First-principles data

[r²SCAN] rhombohedral Cr2S3: calculated band gap = 0.8 eV [lab value: band gap 0.98 eV (powder, UV-Vis absorption)]
[GGA-PBEsol] Ag2NiSn [Pmmn], at a pressure of 20 GPa: calculated band gap = 0.0 eV
[PBE0] InGaAlSb3 [P3m1]: calculated band gap = 0.0 eV
[HSE06@PBE] SnCO4 [Cc]: calculated band gap = 4.1 eV
[HSE06@PBE] NaLiBa2Bi2 [P-62m]: calculated band gap = 1.0 eV
[GW (G0W0@PBE)] BiTeF [P63mc]: calculated band gap = 1.4 eV
[PBE0@PBE] GaAl5N6 [Cm]: calculated band gap = 5.5 eV
[LAK] ScInN2 [P4/mmm]: calculated band gap = 1.2 eV
[HSE06@PBE] SiO2 [C2/c], -0.8% strain applied along the [001] axis: calculated band gap = 7.5 eV [lab value: unstrained SiO2 (phase not stated): band gap 9.0 eV (indirect)]
[HSE06] hexagonal Gd2O3, +2% biaxial strain in (0001), no Poisson relaxation (remark: doubtful: the k-points may have missed a band edge, or a crossing of bands): calculated band gap = 5.5 eV [lab value: unstrained Gd2O3 (Ia-3): band gap 5.3 eV (approximate)]
[PW91] CdZn3O4 [P3m1]: calculated band gap = 0.3 eV [lab value: CdZn3O4 (alloy, P63mc): band gap 2.46 eV (film, near-band-edge luminescence)]
[PW91] Ga6N5P [Cm], +4.5% biaxial strain in the (001) plane (remark: doubtful: so small a gap may close between the k-points): calculated band gap = 0.0 eV
[r²SCAN] Ga4Al2N3P3 [Cm], -3% biaxial strain in the (100) plane (remark: doubtful: the gap is so narrow that the bands may be crossed or inverted): calculated band gap = 0.1 eV
[GGA-PBEsol] Hg3STe2 [P3m1]: calculated band gap = 0.0 eV
[GGA-PBEsol] YVAl6 [Cmmm], Amm2 order with 80% unlike pairs: calculated band gap = 0.0 eV
[r²SCAN] cubic ReO3 [Pm-3m], started as Pm-3m: calculated band gap = 0.0 eV [lab value: band gap 0 eV (a metal, no gap)]
[PBEsol+D3] ZnCd5Te6 [P31m], +2% biaxial strain in (0001), no Poisson relaxation: calculated band gap = 0.6 eV
[HSE06@PBE] In2Al2P3As [Pm]: calculated band gap = 1.7 eV
[rev-vdW-DF2] MnSeO4 [Pnma] (remark: not the ground state; doubtful: the gap is so narrow that the bands may be crossed or inverted): calculated band gap = 0.0 eV
[HSEsol] wurtzite GaN [P63mc]: calculated band gap = 3.2 eV [lab value: band gap 3.4 eV (wurtzite, optical)]
[GGA-PBE] MgTiO3 [R3m]: calculated band gap = 2.3 eV [lab value: MgTiO3 (geikielite, R-3): band gap 3.7 eV]
[HSE06@PBE] CsBiF4 [R-3m]: calculated band gap = 6.1 eV
[vdW-DF2] PbCdSe2 [P-6m2], fixed PbZnSe2 cell: calculated band gap = 0.0 eV
[GGA-PBE] MoO3 [Pna21]: calculated band gap = 1.6 eV [lab value: MoO3 (Pnma): band gap 2.8 eV (powder, diffuse reflectance)]